According to r2SCAN meta-GGA, GeS (germanium monosulfide) (R3m) (remark: doubtful: it relaxed to a cell whose proportions differ from the given one's by over 8%) has a theoretical band gap of 0.49 eV. In experiments on GeS (Pnma), the band gap is 1.8 eV (300 K). According to DFT (PBEsol), intermetallic Mg3Lu2Sc (P-3m1) has a theoretical band gap of 0.00 eV. At the DFT (PBEsol) level, ordered Cd0.5Zn0.5S (R3m) shows a theoretical band gap of 1.25 eV. At the HSE06@PBE level, MgCN2 (magnesium cyanamide) (C2/m) shows a theoretical band gap of 5.03 eV. According to DFT-LDA, L12 Pt3Pb has a theoretical band gap of 0.00 eV. According to mBJ, HgS (mercury sulfide) (P63mc) has a theoretical band gap of 0.70 eV. Experiment gives HgS (α, P3121) a band gap of 2.03 eV (direct). At the HSE06 hybrid DFT level, zinc-blende CdTe (F-43m) (+1.5% biaxial strain in the (111) plane) shows a theoretical band gap of 1.28 eV. Experiment gives unstrained CdTe (F-43m) a band gap of 1.5 eV (bulk). At the HSE06@PBE level, B1 zinc oxide shows a theoretical band gap of 2.69 eV. Experiment gives ZnO (phase not stated) a band gap of 3.37 eV (bulk literature value). According to DFT (PBEsol), rhombohedral barium titanate (R3m) ([0001] axis strained uniaxially by +3%) has a theoretical band gap of 2.45 eV. As measured, unstrained BaTiO3 (phase not stated) has a band gap of 3.41 eV (polycrystal, thermal gap extrapolated to 0 K from high-temperature redox enthalpies, high-temperature equilibrium conductivity). According to DFT-LDA, HgTe (mercury telluride) (F-43m) has a theoretical band gap of 0.00 eV. In experiments on it, the band gap is 0.0 eV (zincblende, 298 K, zero-gap, direct). According to GW (G0W0 from PBE), rock-salt strontium sulfide (Fm-3m) (applied [001]–[110] shear of +4.5%) has a theoretical band gap of 3.77 eV. In experiments on unstrained SrS (Fm-3m), the band gap is 4.32 eV (an indirect gap, at an unstated temperature). At the GW (G0W0 from PBE) level, rock-salt strontium selenide shows a theoretical band gap of 3.48 eV. Experimentally, SrSe (Fm-3m) has an optical gap of 3.73 eV (NaCl type, 300 K, absorption edge). According to GW (G0W0 from PBEsol), NiAs-type MgSe (P63/mmc) has a theoretical band gap of 3.50 eV. Experiment gives MgSe (zinc blende, F-43m) a band gap of 4.05 eV (300 K). According to DFT-LDA, niccolite (nickel arsenide) (under biaxial strain of +2% in the (0001) plane) has a theoretical band gap of 0.00 eV. Measurements on unstrained NiAs (niccolite, P63/mmc) find a band gap of 0 eV (metallic, no gap). According to DFT-LDA, NaAg2 (Fd-3m) has a theoretical band gap of 0.00 eV. In the lab, it shows a band gap of 0 eV (a metal, no gap). At the WC level, WMoSi (tungsten molybdenum silicide) (R3m) shows a theoretical band gap of 0.00 eV.